First-principles data

AlGaN2 in P3m1, No. 156, (11-20) in-plane biaxial strain of -3% by r²SCAN -> energy relative to the unstrained cell 25.66 meV/atom, mean in-plane stress, positive in tension -12.57 GPa
Hf2Ti3N5 in R-3m, No. 166, (0001) in-plane biaxial strain of +1% by PBE -> density of states within about 0.2 eV of the Fermi level 0.397 states/eV per atom, energy relative to the unstrained cell 3.062 meV/atom, mean in-plane stress, positive in tension 4.835 GPa
MgCdZn2O4 in P3m1, No. 156, uniaxially strained by +1.5% along [11-20] by PBEsol -> hole mass (harmonic mean over directions) 0.461 m_e, energy relative to the unstrained cell 0.812 meV/atom, uniaxial stress, positive in tension 1.398 GPa
NaVNbO4 in C2, No. 5 by r²SCAN -> magnetic moment 0.21 μB per atom
InGaN2 in P3m1, No. 156, P3m1-ordered, unlike-pair fraction 25% by GFN1-xTB (tight binding) -> volume 15.0 Å³ per atom
InGaSe2, sheet by PBE+D3 -> mean in-plane Young's modulus of the sheet 55.64 N/m
ZrHf7Si8 in Pmmm, No. 47, at a pressure of 16 GPa by r²SCAN -> volume 15.6 Å³ per atom
WSSe, sheet by PBE -> computed smallest direct gap 1.711 eV
MgY2Te4 in P-6m2, +2% biaxial strain in the (0001) plane, other dimensions held by PBE -> hole mass (harmonic mean over directions) 0.771 m_e, energy relative to the unstrained cell 6.607 meV/atom, mean in-plane stress, positive in tension 1.244 GPa
niobium disulfide (NbS2), sheet by r²SCAN -> computed band gap 0.00 eV
GeSi3 in Cm, No. 8, uniaxially strained by +1% along [001] by PBE -> longest distance from Ge to its first shell of neighbours 2.496 Å, mean transverse strain -0.174 %
zinc-blende aluminum phosphide, uniaxially strained by -4.5% along [110] by GW (G₀W₀@PBE) -> computed smallest direct gap 3.834 eV; vs experiment: unstrained AlP (F-43m): smallest direct gap 3.6 eV (298 K, at zone centre)
SnMoO4 in Cmmm, No. 65, (001) in-plane biaxial strain of +0.5% by PBE -> lattice constant a 6.771 Å, lattice constant b 6.790 Å, lattice constant c 3.212 Å, density 6.268 g/cm³, mean distance to the nearest neighbour 2.053 Å, shortest distance from Sn to its first shell of neighbours 2.099 Å
alpha-LiGaO2 in R-3m by HSE06@PBE -> computed smallest direct gap 5.576 eV; vs experiment: LiGaO2 (Pna21): band gap 5.2 eV
In4AlGaSe6, sheet by HSE06@PBE -> computed smallest direct gap 2.693 eV
AlBAs2 in R3m by optB88-vdW -> bulk modulus 83 GPa
cesium tetrabromopalladate(II) (Cs2PdBr4) in P4/mmm, No. 123 by PBE -> computed smallest direct gap 1.386 eV
Ge2SiN4 in Fd-3m by MACE-MPA-0 (machine-learned potential) -> energy relative to the Imma (form 1) structure 75.74 meV/atom
vanadium monoxide (VO) in I4/mmm, No. 139 by MACE-MPA-0 (machine-learned potential) -> volume 11.0 Å³ per atom; vs experiment: VO (Fm-3m): volume 8.74 Å³/atom (diffraction)
AlBNSb in P-6m2, No. 187 by PBE+D3(BJ) (remark: doubtful) -> shear modulus (Hill average) 42.10 GPa, Young's modulus (Hill average) 106.3 GPa, elastic constant C11 328.1 GPa, elastic constant C12 153.4 GPa, elastic constant C13 12.24 GPa, elastic constant C33 34.54 GPa
WMoSe4 in P-6m2, No. 187, (0001) in-plane biaxial strain of -0.8% by vdW-DF -> hole mass (harmonic mean over directions) 0.925 m_e
Cd4HfSnO8 in P2/m by PBE0@PBE -> computed band gap 2.90 eV
cubic perovskite lead titanate by PBEsol -> volume 12.1 Å³ per atom; vs experiment: PbTiO3 (P4mm): volume 12.68 Å³/atom (298 K, diffraction)
willemite-II Si3N4 in I-43d by PBE -> computed smallest direct gap 4.176 eV; vs experiment: Si3N4 (cubic spinel, Fd-3m): band gap 4.8 eV (powder, soft X-ray absorption and emission spectroscopy)